- Pd2SrKH4 in #123: DFT-r2SCAN volume per atom 14 Å³/atom
- SnNi2Mg in #225: DFT-r2SCAN volume per atom 14 Å³/atom [lab value: volume 14.17 Å³/atom (diffraction)]
- TiOsS in F-43m: DFT-PBEsol volume per atom 16 Å³/atom
- BaTeCl6 in #148: r2SCAN+rVV10 volume per atom 30 Å³/atom
- Rb2SrMgI6 in Cmc21: DFT-r2SCAN volume per atom 48 Å³/atom
- TlSe-type GaInSe2: r2SCAN+rVV10 volume per atom 25 Å³/atom
- pyrochlore In2Mn2O7: DFT-r2SCAN volume per atom 10 Å³/atom
- NiCaO2 in #227: r2SCAN+U volume per atom 11 Å³/atom
- TcZrSb in #139: DFT-r2SCAN volume per atom 21 Å³/atom
- tin diselenide (SnSe2) in #166: HSE06+D3 volume per atom 25 Å³/atom [lab value: SnSe2 (P-3m1): volume 25.74 Å³/atom (diffraction)]
- scandium carbodiimide (Sc2(CN2)3) in #12: r2SCAN+rVV10 volume per atom 13 Å³/atom
- RhNbSb in #216: r2SCAN+rVV10 volume per atom 20 Å³/atom
- Mg2SiTe4 in I-4: r2SCAN+rVV10 volume per atom 32 Å³/atom
- ZnCuSr2Si2 in #187: DFT-r2SCAN volume per atom 23 Å³/atom
- PdZrP in #62: DFT-r2SCAN volume per atom 16 Å³/atom
- PdHfAs in #189: DFT-r2SCAN volume per atom 17 Å³/atom